* CsPbF$_{3}$ (cesium lead trifluoride) (R3c, #161): HSE06 high-frequency dielectric constant 2.68, refractive index n 1.64, optical anisotropy Δn 0.005, sub-bandgap reflectance 0.058, electronic polarizability α$_{e}$ 9.45 Å³ per formula unit; vs experiment: CsPbF3 (Pm-3m): refractive index = 1.599 (powder, at 589 nm, grain immersion)
* Y8Si11 (Imm2): r2SCAN a-axis resistivity at 300 K 70 μΩ cm, ρ$_{b}$(300 K) 34 μΩ cm, ρ$_{c}$(300 K) 100 μΩ cm
* DyPo (Fm-3m, #225): r2SCAN+rVV10 (remark: has imaginary modes; without LO-TO splitting) highest phonon wavenumber at q = 0 (without LO–TO splitting) 129 cm-1
* LaRhIn5 (P4/mmm): r2SCAN median phonon energy weighted by contribution to the resistivity at 77 K 10 meV
* BaSr$_{3}$Bi$_{2}$O (I4mm, #107): r2SCAN+rVV10 barium phonon band centre 78 cm-1, strontium phonon band centre 113 cm-1, bismuth phonon band centre 69 cm-1, oxygen phonon band centre 278 cm-1
* Bi2Sn2Se5 (P-3m1): HSE06+SOC intrinsic carrier conc. (T = 300 K) 5.4e+17 cm^-3, intrinsic carrier conc. (T = 600 K) 9e+18 cm^-3, intrinsic carrier conc. (T = 900 K) 3.3e+19 cm^-3
* PrBi$_{2}$O$_{4}$Cl (P4/mmm, #123), at T = 300 K: r2SCAN phonon thermal conductivity 5.3 W/(m·K), lattice thermal conductivity κ$_{pure}$ of isotopically pure material 5.3 W/(m·K), phonon thermal conductivity κ$_{ph}$ in grains of size 100 nm 4.1 W/(m·K), lattice thermal diffusivity (D$_{lat}$) 2.6 mm²/s, volumetric specific heat at constant volume 2.02 MJ/(m³ K), heat-capacity-weighted anharmonic phonon linewidth as a percentage of frequency 3.4
* HfB$_{12}$ (hafnium dodecaboride) (Fm-3m, #225): PBEsol+SOC superconducting gap Δ 0.58 meV, spread in the pairing gap Δ 10 %, superconducting London penetration depth 39 nm, superconducting coherence length 250 nm, phonon-enhanced Sommerfeld coefficient 5.0 mJ/(K² mol of formula units), D(E$_{F}$) including both spins 0.10 per eV per atom
* double perovskite barium manganese tungstate (Fm-3m, #225): r2SCAN+U square root of the per-axis mean-square displacement (MSD) of Ba at 0 K 0.036 Å, square root of the per-axis mean-square displacement (MSD) of Mn at 0 K 0.042 Å, square root of the per-axis mean-square displacement (MSD) of W at 0 K 0.026 Å, square root of the per-axis mean-square displacement (MSD) of O at 0 K 0.061 Å
* Ca$_{2}$RuH$_{6}$ (Fm-3m, #225): r2SCAN square root of the per-axis mean-square displacement (MSD) of Ca at 0 K 0.050 Å, square root of the per-axis mean-square displacement (MSD) of Ru at 0 K 0.035 Å, square root of the per-axis mean-square displacement (MSD) of H at 0 K 0.140 Å
* YHfF$_{7}$ (P2$_{1}$, #4): r2SCAN Fröhlich α (electrons) 8.26, hole Fröhlich coupling constant 24.2, ⟨ħω_LO⟩ 52 meV
* Mg$_{2}$HgCdS$_{4}$ (I-42m, #121), p-type conduction: r2SCAN+SOC (S²σ/τ)_max at T = 300 K 15 ×10¹⁰ W/(m K² s), (S²σ/τ)_max at T = 600 K 45 ×10¹⁰ W/(m K² s), (S²σ/τ)_max at T = 900 K 66 ×10¹⁰ W/(m K² s)
* AgCrSnSe$_{2}$S$_{2}$ (Imm2, #44), at T = 600 K: r2SCAN median mean free path (MFP) of heat-conducting phonons 26 nm, median speed of heat-carrying phonons 2.0 km/s, median lifetime of the phonons responsible for heat conduction 11 ps
* MgInAlS$_{4}$ (I-4, #82), electron transport: r2SCAN+SOC thermopower at 900 K for a doping level of 1e+18 cm⁻³ -498 μV/K, thermopower at 900 K for a doping level of 1e+19 cm⁻³ -303 μV/K, thermopower at 900 K for a doping level of 1e+20 cm⁻³ -132 μV/K
* EuMnSbF (P4/nmm), at 300 K: r2SCAN frequency at which the normalised accumulated lattice thermal conductivity for 100 nm crystallites reaches 50% 60 cm-1, frequency at which the normalised accumulated lattice thermal conductivity for 100 nm crystallites reaches 90% 159 cm-1
* Ba$_{3}$MgSb$_{2}$O$_{9}$ (P-3m1, #164): r2SCAN barium phonon band centre 116 cm-1, magnesium phonon band centre 291 cm-1, antimony phonon band centre 237 cm-1, oxygen phonon band centre 391 cm-1
* In$_{2}$CrF$_{6}$ (P-1, #2): r2SCAN+U specific heat capacity at constant volume c$_{V}$ (T = 298 K) 0.498 kJ/(kg K)
* Ag2CdSnS4 (I-42m), electrons: r2SCAN+SOC (remark: The undoped crystal's own electrons and holes change the coefficient by 10 μV/K or more up to 10¹⁸ per cm³ at 900 K, and the second set's often at heavier doping and lower temperature too. Those values hang on the gap, and on giving electrons and holes the same relaxation time. r2SCAN usually makes a gap too narrow. HSE06 gives these bands a gap of 1.31 eV) thermopower at 300 K for a doping level of 1e+18 cm⁻³ -241 μV/K, thermopower at 300 K for a doping level of 1e+19 cm⁻³ -89 μV/K, thermopower at 300 K for a doping level of 1e+20 cm⁻³ -27 μV/K
* Ca2MgAs2 (Cmc21), holes: HSE06+SOC thermopower at 300 K for a doping level of 1e+18 cm⁻³ 464 μV/K, thermopower at 300 K for a doping level of 1e+19 cm⁻³ 273 μV/K, thermopower at 300 K for a doping level of 1e+20 cm⁻³ 124 μV/K, thermopower at 300 K for a doping level of 1e+21 cm⁻³ 43 μV/K
* Mg2ScNbN4 (P2/m): r2SCAN+SOC (remark: The undoped crystal's own electrons and holes change the coefficient by 10 μV/K or more up to 10¹⁸ per cm³ at 600 K and up to 10¹⁹ at 900 K, and the second set's often at heavier doping and lower temperature too. Those values, of which some even have their sign reversed, hang on the gap, and on giving electrons and holes the same relaxation time. r2SCAN usually makes a gap too narrow. HSE06 gives these bands a gap of 1.08 eV) intrinsic carrier conc. (T = 300 K) 4.1e+14 cm^-3, intrinsic carrier conc. (T = 600 K) 2.8e+17 cm^-3, intrinsic carrier conc. (T = 900 K) 3.5e+18 cm^-3
* P$_{2}$TeSe$_{6}$ (R3, #146): r2SCAN+SOC (remark: The undoped crystal's own electrons and holes change the coefficient by 10 μV/K or more up to 10¹⁸ per cm³ at 900 K, and the second set's often at heavier doping and lower temperature too. Those values hang on the gap, and on giving electrons and holes the same relaxation time. r2SCAN usually makes a gap too narrow. HSE06 gives these bands a gap of 1.58 eV) intrinsic carrier conc. (T = 600 K) 1.6e+15 cm^-3, intrinsic carrier conc. (T = 900 K) 2.1e+17 cm^-3
* AgMg$_{2}$GaTe$_{4}$ (I-42m, #121): r2SCAN and r2SCAN+rVV10 highest linear electro-optical (Pockels) coefficient 4.10 pm/V, maximum electro-optic figure of merit n³r 72.1 pm/V, maximum n³r/ε with ε along the applied field 8.10 pm/V
* AgIn$_{3}$P$_{2}$Te$_{2}$ (P-4m2, #115): r2SCAN+rVV10 and r2SCAN (remark: signs depend on the cell's orientation) piezoelectric constant e$_{15}$ 0.03 C/m2, piezoelectric constant e$_{31}$ 0.09 C/m2
* KLaS$_{2}$ (potassium lanthanum sulfide) (R-3m, #166), at T = 600 K: r2SCAN+rVV10 upper cut-off frequency enclosing 50% of the integrated spectral thermal conductivity κ(ω) 64 cm-1, upper cut-off frequency enclosing 90% of the integrated spectral thermal conductivity κ(ω) 118 cm-1
* Mn$_{3}$SnC (Pm-3m, #221): r2SCAN square root of the per-axis mean-square displacement (MSD) of Mn at 298 K 0.079 Å, square root of the per-axis mean-square displacement (MSD) of Sn at 298 K 0.076 Å, square root of the per-axis mean-square displacement (MSD) of C at 298 K 0.072 Å
* ordered Zr$_{0.5}$Ti$_{0.5}$S$_{2}$ (C2/m, #12): r2SCAN+rVV10 (remark: without LO-TO splitting) highest phonon wavenumber at q = 0 (without LO–TO splitting) 350 cm-1
* Rb$_{7}$Au$_{5}$O$_{2}$ (Immm, #71): r2SCAN+SOC (remark: The undoped crystal's own electrons and holes change the coefficient by 10 μV/K or more up to 10¹⁸ per cm³ at 600 K and up to 10²⁰ at 900 K, and the second set's often at heavier doping and lower temperature too. Those values, of which some even have their sign reversed, hang on the gap, and on giving electrons and holes the same relaxation time. r2SCAN usually makes a gap too narrow) intrinsic a-axis conductivity per unit relaxation time (σ$_{a}$/τ) at T = 600 K 0.0075 ×10¹⁸ per Ω m s, intrinsic a-axis conductivity per unit relaxation time (σ$_{a}$/τ) at T = 900 K 0.13 ×10¹⁸ per Ω m s, intrinsic electrical conductivity in the b direction divided by the relaxation time at 600 K 0.015 ×10¹⁸ per Ω m s, intrinsic electrical conductivity in the b direction divided by the relaxation time at 900 K 0.24 ×10¹⁸ per Ω m s, undoped conductivity σ along lattice vector c divided by scattering time τ at 600 K 0.0058 ×10¹⁸ per Ω m s, undoped conductivity σ along lattice vector c divided by scattering time τ at 900 K 0.091 ×10¹⁸ per Ω m s
* Cs$_{3}$Fe$_{2}$F$_{9}$ (P6$_{3}$/mmc, #194), at T = 300 K: r2SCAN+U phonon thermal conductivity 0.89 W/(m·K), lattice thermal conductivity κ$_{pure}$ of isotopically pure material 0.89 W/(m·K), phonon thermal conductivity κ$_{ph}$ in grains of size 100 nm 0.80 W/(m·K), lattice thermal diffusivity (D$_{lat}$) 0.45 mm²/s, volumetric specific heat at constant volume 1.99 MJ/(m³ K), heat-capacity-weighted anharmonic phonon linewidth as a percentage of frequency 6.0
* K$_{2}$NaAlP$_{2}$ (Ibam, #72), electron transport: r2SCAN+SOC max. power factor/τ (Seebeck magnitude ≥ 100 μV/K, T = 300 K) 8.2 ×10¹⁰ W/(m K² s)
* NiAs-type NbS (P63/mmc): r2SCAN pressure coefficient dω/dp of the highest optical phonon 3.9 cm-1/GPa, Grüneisen constant of the highest-frequency vibration 1.89, minimum mode Grüneisen parameter for frequencies at or above 50 cm-1 1.39, bulk modulus (K) 185 GPa
* Mg14NiVO16 (P4/mmm): r2SCAN+U square root of the c-axis mean-square displacement (MSD) of Mg at 298 K 0.063 Å, root-mean-square displacement of magnesium perpendicular to the c axis at 298 K 0.063 Å, square root of the c-axis mean-square displacement (MSD) of Ni at 298 K 0.058 Å, root-mean-square displacement of nickel perpendicular to the c axis at 298 K 0.058 Å, square root of the c-axis mean-square displacement (MSD) of V at 298 K 0.051 Å, root-mean-square displacement of vanadium perpendicular to the c axis at 298 K 0.053 Å
* permingeatite (Cu$_{3}$SbSe$_{4}$): r2SCAN SC transition temperature (mu star = 0.10) 0.00 K, SC transition temperature (mu star = 0.16) 0.00 K